With PET-MAD-S 1.6 (machine-learned potential), we obtain for Y$_{2}$Ag$_{2}$Te$_{3}$Se in Cm an atomic volume of 28 Å³/atom. As measured, AuAl2 (Fm-3m) has a volume of 18.00 Å³/atom (diffraction). Calculations on fluorite-type AuAl$_{2}$ with GGA-PBEsol yield an atomic volume of 18 Å³/atom. Calculations on KPt2P2 in I4/mmm with BEEF-vdW yield an atomic volume of 23 Å³/atom. Calculations on TaVPt$_{2}$ in P4/mmm with r²SCAN+SOC yield an atomic volume of 15 Å³/atom.